{"formula": "ZnHfO3", "sg": "R3c, #161", "xc": "DFT (PBEsol)", "bulk modulus [GPa]": 180}
{"formula": "Ca2Au3Si", "sg": "R-3m, #166", "xc": "HSE06 hybrid DFT", "lowest optical phonon at the zone centre (negative if imaginary) [cm⁻¹]": 30.55}
{"formula": "NiB", "sg": "Cmcm", "case": "-4.5% uniaxial strain along [010]", "xc": "TM", "theoretical band gap [eV]": 0.00, "experiment": "unstrained NiB (Cmcm): band gap = 0 eV (metallic, no gap)"}
{"formula": "Rb4Se3S", "sg": "P3m1, #156", "xc": "r2SCAN meta-GGA", "remark": "without LO-TO splitting", "top optical phonon [cm-1]": 359}
{"formula": "Zr3C2Si", "sg": "P63/mmc, #194", "xc": "HSE03", "density of states within about 0.4 eV of the Fermi level [states/eV per atom]": 0.253}
{"formula": "bismuth metasilicate", "sg": "Cmc21, #36", "xc": "r2SCAN+D3(BJ)-ATM+SOC", "volume [Å³/atom]": 13.8}
{"formula": "LaLu3O6", "sg": "Pmn21", "xc": "DFT (PBEsol)", "volume [Å³/atom]": 12.7}
{"formula": "PbGe3Si2N8", "sg": "R3m, #160", "xc": "DFT (PBEsol)", "static permittivity": 18.0}
{"formula": "dimolybdenum nitride", "sg": "R-3m, #166", "case": "under 2 GPa pressure", "xc": "r2SCAN meta-GGA", "volume [Å³/atom]": 11.9, "experiment": "Mo2N (I41/amd) at ambient pressure: volume = 11.76 Å³/atom (diffraction)"}
{"formula": "wurtzite gallium(III) arsenide", "xc": "N12", "volume [Å³/atom]": 22.5, "experiment": "GaAs (F-43m): volume = 22.59 Å³/atom (diffraction)"}
{"formula": "SnGeSi4", "sg": "Imm2, #44", "case": "under 0.5 GPa pressure", "xc": "r2SCAN meta-GGA", "lowest optical phonon at the zone centre (negative if imaginary) [cm⁻¹]": 81.37, "mean lattice thermal conductivity at 300 K [W/(m K)]": 55.39, "mean lattice thermal conductivity at 300 K with a single isotope of each element [W/(m K)]": 63.34}
{"formula": "MgTiZn2", "sg": "Fm-3m, #225", "xc": "HSE12", "theoretical band gap [eV]": 0.00}